[MACE-MPA-0 (machine-learned potential)] Nd2CuO4-type La2PdO4: volume = 15.3 Å³ per atom; vs lab value: volume 14.82 Å³/atom (diffraction)
[MACE-MPA-0 (machine-learned potential)] Ti2Cr2AlN3 (P63mc): volume = 10.4 Å³ per atom
[GGA-PBEsol] CoNiGeSi (Pmc21), uniaxial strain ε = -3% along [001]: volume = 12.2 Å³ per atom
[PBE+D4] Cd2SSe (P3m1): volume = 26.9 Å³ per atom
[MACE-MPA-0 (machine-learned potential)] IrPtNi2Si4 (Pm), -2% (100) biaxial strain: volume = 13.4 Å³ per atom
[GGA-PBEsol] wurtzite GaSb, +3.6% (0001) biaxial strain: volume = 30.1 Å³ per atom
[DFT-LDA] SnBi4Te7 (P-3m1), -0.75% (0001) biaxial strain: volume = 32.4 Å³ per atom
[GGA-PBEsol] Nb2CN (P-3m1): volume = 10.7 Å³ per atom
[GFN1-xTB (tight binding)] Ga2AlP3 (Cmc21): volume = 22.1 Å³ per atom
[r2SCAN meta-GGA] HfTiWC (P-6m2): volume = 15.1 Å³ per atom
[GGA-PBEsol] NiAs-type CrAs (P63/mmc): volume = 15.3 Å³ per atom; vs lab value: CrAs (Pnma): volume 15.57 Å³/atom (diffraction)
[PBE+U] Mn4SiO7 (P63): volume = 11.8 Å³ per atom
[PET-OMat-S (machine-learned potential)] laffittite (AgHgAsS3), +0.5% (001) biaxial strain: volume = 23.7 Å³ per atom; vs lab value: unstrained AgHgAsS3 (Cc): volume 21.86 Å³/atom (diffraction)
[PET-OMAD-S (machine-learned potential)] Na2La2Hf3O10 (I4/mmm), under 2 GPa: volume = 14.1 Å³ per atom
[PET-MAD-S 1.6 (machine-learned potential)] WIrO6 (P4/mmm), -0.5% (100) biaxial strain: volume = 13.4 Å³ per atom
[GGA-PBEsol] La4HfZr2O12 (R-3), uniaxial strain ε = +2% along [11-20]: volume = 13.5 Å³ per atom